DFT results

| formula | space group | system | method | remark | result | measured |
|---|---|---|---|---|---|---|
| Pt3TeSe5 | No. 8 | neutral point defect Te_Se (site 3 of 5), 27-atom supercell, referenced to the pure elements | PET-MAD-S 1.6 (machine-learned potential) | doubtful: it includes the strain energy of another functional's geometry | defect formation enthalpy ΔH_f 0.36 eV | - |
| W2Ge3 | I4/mmm | - | PBEsol | - | density of states within about 0.4 eV of the Fermi energy 0.530 states/eV per atom | - |
| GaSe | P63/mmc | (11-20) surface, 3.8 Å film | PET-OMat-S (machine-learned potential) | doubtful | γ_surf 0.06 J/m^2 | - |
| bismuth(III) telluride (Bi2Te3) | No. 166 | 2D sheet, 3 ML | r2SCAN+D4 | - | electron affinity χ 4.36 eV | Bi2Te3 (R-3m): electron affinity 5.2 eV |
| WMoS4 | P-6m2 | Cr substituting for Mo, 1 in 4 | GFN1-xTB (tight binding) | doubtful: it relaxed to a cell whose proportions differ from the given one's by over 8% | calculated widest band gap in the vicinity of the Fermi level 0.360 eV; calculated highest occupied to lowest unoccupied eigenvalue gap 0.360 eV | undoped WMoS4 (alloy, P63/mmc): band gap 1.4 eV (photoluminescence at ambient conditions) |
| BaSi6N8O | No. 44 | neutral point defect V_Si (next to 3 N and 1 O), 32-atom supercell, referenced to the pure elements | PET-OMat-S (machine-learned potential) | - | defect formation enthalpy ΔH_f 11.07 eV | - |
| monoclinic zirconium oxide | - | (010) slab, 7.8 Å thick film | HSE06@PBE | - | electron affinity χ 1.32 eV | ZrO2 (phase not stated): electron affinity 2.4 eV |
| ordered Si0.0625Ge0.9375 | No. 156 | neutral point defect V_Ge (site 12 of 15), in the germanium-rich limit, using a cell of 48 atoms | LDA | doubtful: it includes the strain energy of another functional's geometry | defect formation enthalpy ΔH_f 2.89 eV | - |
| HfZr2SnO8 (hafnium zirconium tin oxide) | No. 111 | - | SevenNet-0 (machine-learned potential) | doubtful: the cell and its end members may not have kept one structure | mixing enthalpy with respect to P-42m HfZr3O8 and P-42m HfSn3O8 -6.266 meV/atom | - |
| Pt2Ta2S5ClSe2 | No. 8 | near pair | optB88-vdW | doubtful: the reference from which the result counts may be unsound | pair interaction energy (negative = attractive) -1.059 eV | - |
| B1 cadmium(II) oxide | - | neutral point defect V_O, periodic cell with 32 atoms | PBE | - | calculated highest occupied to lowest unoccupied eigenvalue gap 0.159 eV | - |
| ilmenite-type MnNiO3 | R-3 | (0001) surface, 13.7 Å film | PBE | not the ground state; doubtful | γ_surf 0.26 J/m^2 | - |
| TiBi2AlO6 (titanium bismuth aluminum oxide) | No. 148 | (11-20) slab, 11.1 Å thick film | PBE | - | ionisation energy 4.76 eV | - |
| magnesium metagermanate (MgGeO3) | No. 12 | neutral point defect V_Mg, 30-atom supercell, referenced to the pure elements | PBE+D3 | doubtful: it includes the strain energy of another functional's geometry | defect formation enthalpy ΔH_f 9.91 eV | - |
| ordered In0.125Ga0.625Al0.25P | No. 82 | - | GFN1-xTB (tight binding) | - | bulk modulus K 71 GPa | - |
| Ga3NPAs | No. 156 | point defect S_P, 1-in-4 replacement | AM05 | - | density of states within about 0.4 eV of the Fermi energy 0.083 states/eV per atom | - |
| ordered HfGe0.5Si0.5O4 | No. 82 | point defect N_O (next to 1 Ge), x_N = 6.25% | HSE06@PBE | doubtful | calculated widest band gap in the vicinity of the Fermi level 2.909 eV | - |
| Sn2Si3Ge5 | I-4m2 | - | r2SCAN | - | calculated widest band gap in the vicinity of the Fermi level 0.345 eV; calculated highest occupied to lowest unoccupied eigenvalue gap 0.345 eV | - |
| ordered Sc0.25In0.5Al0.25N | No. 10 | - | PBE | - | average electron effective mass 0.15 m0 | - |
| indium(III) arsenide (InAs) | - | film, in (110) orientation,, t ≈ 11 Å, outermost As atoms replaced with Sb | PBEsol | - | electron affinity χ 4.10 eV | - |
| CsCl-type AgLi | - | (110) slab, 13.2 Å thick film | PET-OMat-S (machine-learned potential) | - | γ_surf 0.59 J/m^2 | - |
| MnNiTi2O6 (manganese nickel titanium oxide) | No. 146 | - | PBEsol | not the ground state | largest local magnetic moment (spin contribution) 4.236 μ_B; mixing enthalpy with respect to R-3 NiTiO3 and R-3 MnTiO3 -1.706 meV/atom | - |
| NaInF4 | R-3m | (11-20) surface, 5.8 Å film | LDA | doubtful: it includes the strain energy of another functional's geometry | γ_surf 0.43 J/m^2 | - |
| Na3Ag2F5 (sodium silver fluoride) | No. 71 | - | vdW-DF | - | volume 15.1 Å3/atom | - |
| O3-potassium chromium disulfide | - | - | LDA | - | largest local magnetic moment (spin contribution) 2.893 μ_B | ordered moment 3.04 μB (for Cr, powder neutron diffraction) |
| ordered Ta0.6Nb0.4C | No. 12 | neutral point defect V_C (site 1 of 3), periodic cell with 30 atoms | PBEsol | - | average displacement of first-nearest-neighbor atoms away from the defect site 0.073 Å; largest displacement of a host atom 0.077 Å | - |
| TiMo2Si6 | C222 | neutral Mo vacancy, 36-atom cell | PBE | - | average displacement of first-nearest-neighbor atoms away from the defect site -0.073 Å; largest displacement of a host atom 0.147 Å | - |
| Zn4Cd2PtPdSc4 | No. 8 | - | PBE+rVV10L | doubtful: it includes the strain energy of another functional's geometry | mixing enthalpy with respect to Amm2 Sc2PtCdZn2 and Amm2 Sc2PdCdZn2 0.256 meV/atom | - |
| SnSi2Ge3 | P3m1 | (11-20) surface, 8.1 Å film, hydrogen-capped | PBE | - | electron affinity χ 3.36 eV | - |
| delta-Al3Ni2 | No. 164 | (10-10) slab, 10.5 Å thick film | PBE | - | density of states within about 0.2 eV of the Fermi energy 0.435 states/eV per atom | - |
| α-CuAgPO4 | - | neutral point defect V_Ag, 28-atom supercell, referenced to the pure elements | PET-OMat-S (machine-learned potential) | - | defect formation enthalpy ΔH_f 0.68 eV | - |
| ordered MgS0.25Se0.75 | No. 6 | point defect Sb_S, 1-in-4 replacement | vdW-DF-C09 | - | net spin magnetization integrated over the cell 1 μ_B; largest local magnetic moment (spin contribution) 0.568 μ_B | - |